Hf2MnSe3S3 (Cm, #8)
functional: PBEsol+DMFT
largest lasting moment of a d shell in the paramagnet: 3.427 μB
largest instantaneous moment of a d shell: 3.632 μB

C40 NbSi2 (P6222), +3% biaxial strain in the (10-10) plane
functional: DFT (LDA)
density of states within about 0.2 eV of the Fermi level: 0.417 states/eV per atom

TaSi4C5 (P3m1, #156)
functional: DFT-r2SCAN
density of states within about 0.2 eV of the Fermi level: 0.259 states/eV per atom

TaAg (Pm-3m, #221), in the unit cell of TaRu
functional: DFT-HSE06
computed band gap: 0.00 eV

TiCr2TaC2 (P63/mmc, #194)
functional: DFT-r2SCAN
density of states within about 0.4 eV of the Fermi level: 0.772 states/eV per atom

Pd3NiZn2 (P4/mmm, #123)
functional: DFT-r2SCAN
volume: 13.6 Å³ per atom

ScSbSe3 (P21/m, #11), ε_biax = +0.8% in the (001) plane
functional: DD-r²SCANH
computed band gap: 1.29 eV

In5AlGa2PAs7 (Pm, #6), ε_biax = -1.5% in the (100) plane
functional: DFT-r2SCAN
computed smallest direct gap: 0.494 eV

Hf5RhRu4 (P4/mmm), -2% biaxial strain in the (001) plane
functional: DFT-PBEsol
energy relative to the unstrained cell: 16.76 meV/atom
mean in-plane stress, positive in tension: -6.965 GPa

MnCo2Ga3 (P4/mmm), at 8 GPa
functional: DFT-PBEsol
density of states within about 0.2 eV of the Fermi level: 0.428 states/eV per atom
spin polarisation near the Fermi level: -5.80 %
largest spin moment on one atom: 2.186 μB
magnetocrystalline anisotropy (positive for an easy axis): 0.075 meV/atom
magnetocrystalline anisotropy per volume (positive for an easy axis): 1.061 MJ/m³
orbital moment of the most magnetic element: 0.027 μB

AgAu (Pmma, #51)
functional: HISS
density of states within about 0.2 eV of the Fermi level: 0.228 states/eV per atom
mean Fermi velocity: 14.31 10⁵ m/s

Na2CdGeS4 (Pmn21)
functional: PET-MAD-S 1.6 (machine-learned potential)
shear modulus (Hill average): 6.99 GPa
Young's modulus (Hill average): 19.73 GPa
Poisson's ratio (Hill average): 0.411
longitudinal speed of sound in a polycrystal: 3.945 km/s
transverse speed of sound in a polycrystal: 1.536 km/s
elastic Debye temperature: 176.9 K

InSnAs (I4mm, #107)
functional: DFT (LDA)
remark: doubtful: it includes the strain energy of another functional's geometry
formation energy: 0.06 eV per atom

RhCo3Ag3Au (P-4m2), on the lattice of RhCo3Ag3Cu
functional: DFT-r2SCAN
remark: doubtful: it relaxed to a cell whose proportions differ from the given one's by over 8%
density of states within about 0.2 eV of the Fermi level: 0.628 states/eV per atom
spin polarisation near the Fermi level: -58.70 %
largest spin moment on one atom: 2.105 μB

strontium aluminum niobate (P4/mmm, #123), +2% uniaxial deformation along [001]
functional: DFT-HSE06
lattice constant a: 3.902 Å
lattice constant c: 7.947 Å
density: 5.368 g/cm³
mean distance to the nearest neighbour: 2.083 Å
shortest distance from Nb to its first shell of neighbours: 1.951 Å
longest distance from Nb to its first shell of neighbours: 1.964 Å

CsBe4As3 (P4/mmm, #123)
functional: DFT-HSE06
computed smallest direct gap: 1.361 eV

Ta4V3W (P4/mmm)
functional: DFT-r2SCAN
density: 13.71 g/cm³
mean distance to the nearest neighbour: 2.748 Å
lattice constant a: 3.183 Å
lattice constant c: 12.68 Å
mean distance from the V site to its 8 nearest neighbours: 2.744 Å

Cr3WB4 (Pc, #7)
functional: DFT-r2SCAN
density of states within about 0.4 eV of the Fermi level: 0.535 states/eV per atom

MgLa2O4 (Cmce)
functional: SCAN
formation energy: -3.56 eV per atom

Hf2V6SiGe3 (C2, #5)
functional: DFT-r2SCAN
mean distance from the V site to its 15 nearest neighbours: 2.958 Å

Cu6GeO8 (Fm-3m, #225), under 6 GPa pressure
functional: AM05
volume: 11.9 Å³ per atom

BaAs2O6 (C2/c), +0.75% uniaxial strain along [001]
functional: DFT-r2SCAN
computed smallest direct gap: 3.667 eV

B20 ruthenium monosilicide, +1.6% uniaxial deformation along [110]
functional: N12-SX
computed smallest direct gap: 0.915 eV
expt.: unstrained RuSi (P213): band gap 0.31 eV (activated resistivity)

Ga2AlNAs2 (P3m1)
functional: BEEF-vdW
volume: 19.8 Å³ per atom

Al8N2P4SbAs (Amm2, #38), -1.5% uniaxial deformation along [001]
functional: DFT-r2SCAN
lattice constant a: 7.683 Å
lattice constant b: 7.506 Å
lattice constant c: 10.21 Å
density: 3.182 g/cm³
mean distance to the nearest neighbour: 2.162 Å
shortest distance from P to its first shell of neighbours: 2.334 Å

MnCoIn (I4mm, #107)
functional: PET-OMat-S (machine-learned potential)
bulk modulus: 110 GPa

Ta3IrNi3Si5 (R3m)
functional: MACE-MPA-0 (machine-learned potential)
formation energy: -0.27 eV per atom

U2O2Cl5 (Cmmm, #65)
functional: TASK
largest spin moment on one atom: 1.629 μB

TaV2Si6 (C222, #21), ε_biax = +1.5% in the (001) plane
functional: PBEsol+DMFT
computed band gap: 0.00 eV

HfPtO4 (Cmmm, #65)
functional: RPA@r²SCAN
remark: doubtful: it includes the strain energy of another functional's geometry
formation energy: -2.10 eV per atom

Ga5N2PAs2 (R3m, #160), ε_biax = -0.8% in the (0001) plane
functional: DFT-PBEsol
density of states within about 0.2 eV of the Fermi level: 0.056 states/eV per atom
energy relative to the unstrained cell: 1.320 meV/atom
mean in-plane stress, positive in tension: -1.551 GPa

MoW3S7Te (P3m1, #156)
functional: r²SCAN+D3(BJ)
volume: 18.8 Å³ per atom